DFT results

formula & symmetry & system & theory & remark & result & experimental value \\
\hline
monoclinic F6 Gd1 K3 & P21/c & - & LAK & - & net moment 0.70 μB/atom & - \\
rocksalt YS & - & - & PBE0 & - & lattice constant a 5.502 Å & a = 5.489 Å (powder X-ray diffraction) \\
TmAu2 & I4/mmm & - & r2SCAN & - & lattice constant a 3.671 Å; lattice constant c 8.912 Å & a = 3.644, c = 8.896 Å (diffraction) \\
rock-salt NbC & Fm-3m & - & vdW-DF-cx & the same as without the splitting, since it is a metal in vdW-DF-cx & highest phonon at Γ with LO-TO splitting 539 cm⁻¹ & - \\
Pb5(PO4)3Cl & P63/m & - & PBE & - & volume 15.9 Å³/atom & volume 15.14 Å³/atom (diffraction) \\
hexagonal YInO3 & P63cm & - & r2SCAN+D3 & - & volume 13.9 Å³/atom & volume 13.86 Å³/atom (diffraction) \\
gamma-CuI & F-43m & - & HSE06 & without LO-TO splitting & top optical phonon 122 cm-1 & highest zone-centre phonon 133 cm⁻¹ (single crystal, 80 K, Raman) \\
zincblende InP & - & - & r2SCAN0 & - & static permittivity 11.3 & static permittivity 12.6 (cubic) \\
cyanospinel K2Cd(CN)4 & - & - & optB88-vdW & - & energy of formation -0.14 eV/atom & - \\
RuGa2 & Fddd & - & optB86b-vdW & - & energy of formation -0.38 eV/atom & formation enthalpy -123 kJ/mol, or -0.425 eV per atom (give or take 0.017, by direct synthesis calorimetry) \\
Heusler Ni2NbAl & - & - & optB88-vdW & - & volume 13.4 Å³/atom & - \\
α-ZrCr2 & - & - & vdW-DF2 & - & volume 15.9 Å³/atom & volume 15.65 Å³/atom (diffraction) \\
cubic F1 Li1 & Fm-3m & - & PBE+D3 & - & static permittivity 9.1 & static permittivity 9.01 \\
hexagonal WC & - & - & rev-vdW-DF2 & - & bulk modulus 394 GPa & bulk modulus 411.8 GPa (powder, synchrotron XRD in a diamond anvil cell to 50 GPa) \\
Lu2O3 & Ia-3 & - & r2SCAN+D4 & - & isotropic shear modulus 75.2 GPa; isotropic Young's modulus 196 GPa; isotropic Poisson's ratio 0.303; elastic constant C11 250 GPa; elastic constant C12 123 GPa; elastic constant C13 123 GPa & shear modulus 69.31 GPa (Mn2O3 type, polycrystal, 293 K, 96% dense, resonance), Young's modulus 180 GPa (cubic), Poisson's ratio 0.287 (polycrystal, 95.7% dense, 293 K, sonic resonance) \\
bismuthinite (Bi2S3) & - & - & PBEsol & - & volume 24.3 Å³/atom & volume 25.11 Å³/atom (diffraction) \\
chalcopyrite CuAlSe2 & - & - & r2SCAN0 & - & computed least direct gap 3.36 eV & band gap 2.67 eV (chalcopyrite) \\
Pb2VO2(SeO3)2Cl & P21 & - & r2SCAN+rVV10 & - & cohesive energy 4.42 eV per atom & - \\
BaCrO4 & Pnma & - & B3LYP & - & computed band gap 4.76 eV & band gap 2.63 eV (powder, UV-visible diffuse reflectance) \\
rhombohedral Li1 N1 O3 & R-3c & - & vdW-DF2 & - & lattice constant a 4.753 Å; lattice constant c 15.321 Å & a = 4.68, c = 15.23 Å (G0_1 type) \\
kagome-staircase Ni3V2O8 & - & - & vdW-DF3-opt2 & - & elastic constant C33 225 GPa; elastic constant C44 59.3 GPa; elastic constant C66 63.9 GPa & - \\
corundum-type V2O3 & R-3c & - & HSE06+D3 & - & spin moment of V 1.46 μB & ordered moment 1.2 μB (for V) \\
tetragonal BiOBr & P4/nmm & - & PBE+D3 & - & volume 21.0 Å³/atom & volume 20.64 Å³/atom (diffraction) \\
orpiment (As2S3) & - & geometry: r2SCAN-rVV10 & r2SCANh & - & computed least direct gap 2.94 eV & As2S3 (phase not stated): smallest direct gap 2.9 eV (single crystal, 10 K, strong direct-transition edge, optical absorption) \\
rocksalt PbSe & - & - & optB86b-vdW & - & elastic constant C33 134 GPa; elastic constant C44 16.5 GPa; elastic constant C66 16.5 GPa & C44 15.9 GPa (rock salt, 298 K) \\
Ni3(BO3)2 & Pnnm & - & LDA & - & spin moment of Ni 1.44 μB & - \\
tetragonal Na2 O1 Sb2 Ti2 & I4/mmm & - & PBE+D3 & - & lattice constant a 4.105 Å; lattice constant c 16.276 Å & a = 4.144, c = 16.561 Å (anti-K2NiF4 type) \\
hexagonal Fe2 O9 Se3 & P63/m & - & LAK & - & volume 14.4 Å³/atom & volume 14.04 Å³/atom (293 K, diffraction) \\
orthorhombic CaZrO3 & Pnma & - & optB88-vdW & - & elastic constant C33 257 GPa; elastic constant C44 80.5 GPa; elastic constant C66 91.6 GPa & - \\
spinel CuRh2S4 & - & - & rev-vdW-DF2 & - & lattice constant a 9.819 Å & a = 9.72 Å (spinel) \\
β-LiGaO2 & - & r2SCAN-optimized structure & QSGW with the vertex & - & computed band gap 7.34 eV & band gap 5.6 eV (powder, optical band gap) \\
hexagonal Ba1 Sn5 & P6/mmm & - & HSE06 & - & volume 29.9 Å³/atom & - \\